compound  space group  case  method  result  experiment
tetragonal ScGeTaO₆  P4₂nm  -  r2SCAN  lattice constant a 4.656 Å; lattice constant c 9.160 Å; density 6.599 g/cm³; mean distance to the nearest neighbour 1.930 Å  -
tetragonal ScZrCoZn  P4mm  -  r2SCAN  lattice constant a 3.246 Å; lattice constant c 6.588 Å; density 6.232 g/cm³; mean distance to the nearest neighbour 2.792 Å  -
cubic BeCu₃S₄  P4̄3m  -  r2SCAN  lattice constant a 5.091 Å; density 4.126 g/cm³; mean distance to the nearest neighbour 2.147 Å  -
monoclinic RuPd₂NiSi₄  Pm  -0.5% strain applied along the [010] axis  r2SCAN  lattice constant a 5.577 Å; lattice constant b 3.133 Å; lattice constant c 6.257 Å; density 7.366 g/cm³; mean distance to the nearest neighbour 2.380 Å; shortest distance from Ru to its first shell of neighbours 2.422 Å  -
monoclinic BaV₃O₈  C2/m  (001) biaxial strain, ε = +1%  r2SCAN  lattice constant a 8.826 Å; lattice constant b 5.576 Å; lattice constant c 7.477 Å; density 3.778 g/cm³; mean distance to the nearest neighbour 1.809 Å; shortest distance from V to its first shell of neighbours 1.662 Å  -
cubic Pd₃In  Pm3̄m  -  r2SCAN  lattice constant a 4.006 Å; density 11.21 g/cm³; mean distance to the nearest neighbour 2.833 Å; shortest distance from In to its first shell of neighbours 2.833 Å; longest distance from In to its first shell of neighbours 2.833 Å  -
C2H2Cl4  P21/c  -  r2SCAN+D3(BJ)  lattice constant a 8.831 Å; lattice constant b 10.49 Å; lattice constant c 12.30 Å; density 1.958 g/cm³; mean distance to the nearest neighbour 1.432 Å; β of the conventional cell 90.44 °  -
orthorhombic Li₂SiO₃  Cmc2₁  +3.6% strain applied along the [010] axis  PBEsol  lattice constant a 9.324 Å; lattice constant b 5.576 Å; lattice constant c 4.621 Å; density 2.487 g/cm³; mean distance to the nearest neighbour 1.731 Å; shortest distance from O to its first shell of neighbours 1.608 Å  Li2SiO3 (Cmc21): a = 9.36, b = 5.395, c = 4.675 Å (diffraction, on the paper's own axes); unstrained Li2SiO3 (Cmc21): density = 2.52 g/cm³
HgInGa4Se8  P-42m  -1% biaxial strain in the (001) plane  r2SCAN  lattice constant a 5.571 Å; lattice constant c 12.13 Å; density 5.405 g/cm³; mean distance to the nearest neighbour 2.490 Å; shortest distance from Se to its first shell of neighbours 2.449 Å; longest distance from Se to its first shell of neighbours 2.744 Å  -
tetragonal Nb₃Si₂  P4/mbm  -  r2SCAN  lattice constant a 6.726 Å; lattice constant c 3.503 Å; density 7.018 g/cm³; mean distance to the nearest neighbour 2.534 Å; shortest distance from Nb to its first shell of neighbours 2.592 Å; longest distance from Nb to its first shell of neighbours 2.685 Å  -
alpha-TiAu  -  (001) biaxial strain, ε = -2%  r2SCAN  lattice constant a 3.261 Å; lattice constant c 6.262 Å; density 12.21 g/cm³; mean distance to the nearest neighbour 2.706 Å; shortest distance from Ti to its first shell of neighbours 2.706 Å; longest distance from Ti to its first shell of neighbours 3.261 Å  unstrained TiAu (P4/nmm): a = 3.335, c = 6.028 Å
tetragonal Ni₃Cu  I4/mmm  -  PBEsol  lattice constant a 3.486 Å; lattice constant c 13.93 Å; density 9.402 g/cm³; mean distance to the nearest neighbour 2.463 Å  -
rhombohedral YSc₂In₂N₅  R3m  -  r2SCAN  lattice constant a 3.310 Å; lattice constant c 39.74 Å; density 6.320 g/cm³; mean distance to the nearest neighbour 2.305 Å; shortest distance from Sc to its first shell of neighbours 2.268 Å; longest distance from Sc to its first shell of neighbours 2.314 Å  -
orthorhombic Ta₃MoSe₈  Imm2  -  r2SCAN+D3(BJ)  lattice constant a 3.417 Å; lattice constant b 25.82 Å; lattice constant c 5.927 Å; density 8.067 g/cm³; mean distance to the nearest neighbour 2.571 Å; shortest distance from Mo to its first shell of neighbours 2.553 Å  -
tetragonal Cu₆TaVTe₈  P4̄m2  (110) biaxial strain, ε = +3%  HSE06  lattice constant a 8.541 Å; lattice constant c 6.168 Å; density 6.036 g/cm³; mean distance to the nearest neighbour 2.589 Å; shortest distance from Ta to its first shell of neighbours 2.637 Å; longest distance from Ta to its first shell of neighbours 3.084 Å  -
Pt4Ag2InGa  P4/mmm  +2% biaxial strain in the (001) plane  r2SCAN  lattice constant a 3.003 Å; lattice constant c 29.02 Å; density 14.98 g/cm³; mean distance to the nearest neighbour 2.749 Å; shortest distance from Ag to its first shell of neighbours 2.871 Å; longest distance from Ag to its first shell of neighbours 3.003 Å  -